DFT results

ordered Ge0.5Si2.5N4 in Pm, no. 6
functional: MACE-MPA-0 (machine-learned potential)
volume per atom: 10.9 Å³/atom

ordered Mg0.5Cd0.25Zn0.25O in Pm, no. 6, neutral point defect V_{O} (next to 1 Cd, 1 Mg and 2 Zn), 32 atoms per supercell, pure elements as reference
functional: PBE+D3
remark: doubtful: it includes the strain energy of another functional's geometry
formation enthalpy: 3.43 eV

tetragonal BiOBr in P4/nmm, neutral Br vacancy, 24-atom cell
functional: rSCAN
remark: doubtful: the moment doesn't fit the electron count, so bands are partly filled on this k-mesh
total magnetization of the cell: 0.773 μB
largest single-site spin moment (m_max): 0.066 μB

HfSeTe in P3m1, neutral Se vacancy, 27-atom cell, from the pure elements
functional: r2SCAN+D3(BJ)
formation enthalpy: 4.30 eV

In2Ga4PAs5 in Pm, Ti substituting for In (next to 2 As and 2 P), 1 in 4
functional: MACE-MPA-0 (machine-learned potential)
ΔE_sub: 0.06 eV

F4 Fe1 Mg1 in Cmmm, no. 65
functional: GGA-PBEsol
cell length a: 6.673 Å
unit-cell parameter b: 6.826 Å
lattice constant c: 3.018 Å
ρ_calc: 3.772 g/cm3
avg. NN distance r_NN: 1.994 Å
minimum nearest-neighbour distance: 1.981 Å

PdTe2 in P-3m1
functional: SevenNet-0 (machine-learned potential)
volume per atom: 25.6 Å³/atom
observed: volume = 23.90 Å³/atom (113 K, diffraction)

SnGeTe2 in Cm, (010) surface, 8.6 Å film
functional: GGA-PBEsol
γ_surf: 0.32 J m-2

Al3 As7 Ga4 in R3m, no. 160, neutral point defect V_{As} (site 6 of 7), 56 atoms per supercell, pure elements as reference
functional: SevenNet-l3i5 (machine-learned potential)
formation enthalpy: 3.60 eV

As1 Ga2 N1 in R3m, no. 160, point defect S_{N}, 14.3% S substitution
functional: GGA-PBEsol
density of states within about 0.4 eV of the Fermi energy: 0.196 states/eV per atom

C40 tantalum disilicide in P6_222, no. 180, (11-20) slab, 8.7 Å thick
functional: DFT-LDA
remark: doubtful: it includes the strain energy of another functional's geometry
γ_surf: 2.39 J m-2

InAl3, (0001) film, about 8 Å thick
functional: GGA-PBE
remark: doubtful
density of states within about 0.2 eV of the Fermi energy: 0.536 states/eV per atom

ordered In0.25Ga0.75Se0.75S0.25 in P3m1, no. 156, point defect Cl_{Se} (site 3 of 3), 8.33% Cl substitution
functional: HSE06 hybrid DFT
remark: doubtful: a missing or small moment may come from starting with too little spin, or none
theoretical largest gap near E_F: 0.987 eV
theoretical E_LUMO − E_HOMO: 0.000 eV
total magnetization of the cell: 0.000 μB
largest single-site spin moment (m_max): 0.000 μB

indium monoiodide in Cmcm, no. 63, (010) slab, 18.6 Å thick
functional: GGA-PBEsol
theoretical minimum direct band gap: 1.250 eV

Al3 Cu1 Ni1 Pt1 in R3m, no. 160
functional: rSCAN
density of states within about 0.4 eV of the Fermi energy: 0.471 states/eV per atom

WC-type molybdenum mononitride, (11-20) slab, 12.8 Å thick
functional: GGA-PBEsol
density of states within about 0.2 eV of the Fermi energy: 0.568 states/eV per atom

Ge1 O6 Si2 in C2, no. 5, point defect Al_{Si}, 25% Al substitution
functional: GGA-PBEsol
cell length a: 8.699 Å
unit-cell parameter b: 5.050 Å
lattice constant c: 5.662 Å
average of the 4 shortest interatomic distances from the doping site: 1.745 Å
relative change in volume per atom: 5.969 %

Mo1 Te8 Zr1 in P422, no. 89
functional: PET-OMAD-S (machine-learned potential)
ΔE_f: -0.36 eV atom⁻¹

ordered Hf0.5Ti0.5Si in Pmc2_1, no. 26, (010) slab, 15.3 Å thick
functional: SevenNet-0 (machine-learned potential)
γ_surf: 2.12 J m-2

Ni3 Pd1 in Pmmm, no. 47, (110) slab, 8.3 Å thick
functional: DFT-LDA
net magnetization: 0.58 Bohr magnetons per atom

lithium bisulfide in Pmc2_1, no. 26, neutral point defect Li_{i}, 24 atoms per supercell, pure elements as reference
functional: r2SCAN meta-GGA
formation enthalpy: 0.79 eV

Co1 Ge1 Pd1 in P4/nmm, no. 129, (100) slab, 3.6 Å thick
functional: r2SCAN meta-GGA
WF: 4.72 eV

ordered HfGe0.5Si1.5N4 in Pm, no. 6
functional: GGA-PBEsol
ΔE_f: -1.03 eV atom⁻¹

metallic silver in C2/m, no. 12, neutral point defect V_{Ag} (site 1 of 2), 27 atoms per supercell, pure elements as reference
functional: SCC-DFTB (tight binding)
formation enthalpy: 1.22 eV

C2 Nb1 Si1 in P3m1, no. 156, (11-20) slab, 6.4 Å thick
functional: PET-OMat-S (machine-learned potential)
γ_surf: 1.77 J m-2

beta-trisilicon tetranitride
functional: MACE-MPA-0+D3(BJ) (machine-learned potential)
volume per atom: 10.4 Å³/atom
observed: volume = 10.39 Å³/atom (200 K, diffraction)

As1 Nb1 O10 Ta2 in Amm2, no. 38
functional: DFT-LDA
volume per atom: 15.4 Å³/atom

3R-molybdenum(IV) selenide in R3m, no. 160
functional: DFT-LDA
theoretical band gap: 0.71 eV
observed: MoSe2 (R3m): optical gap = 1.54 eV (nanostructure, 1 layer, photoluminescence)

alpha-quartz silicon(IV) oxide in P3_221, no. 154, (0001) slab, 5.5 Å thick
functional: GGA-PBE
E_vac − E_CBM: 4.59 eV
observed: SiO2 (phase not stated): electron affinity = 0.9 eV

S4 Sn1 Zr1 in P2/m, no. 10, 2D sheet, number of layers: 1
functional: PBE+D3(BJ)
E_vac − E_CBM: 6.24 eV

Ga1 Li2 in Cmcm, no. 63, neutral point defect V_{Li} (14-fold site), 36-atom supercell, Ga-rich conditions
functional: r2SCAN meta-GGA
formation enthalpy: 0.25 eV

ordered Mg0.5Zn0.5Se in R3m, no. 160, (11-20) slab, 16.6 Å thick
functional: r2SCAN meta-GGA
theoretical band gap: 2.58 eV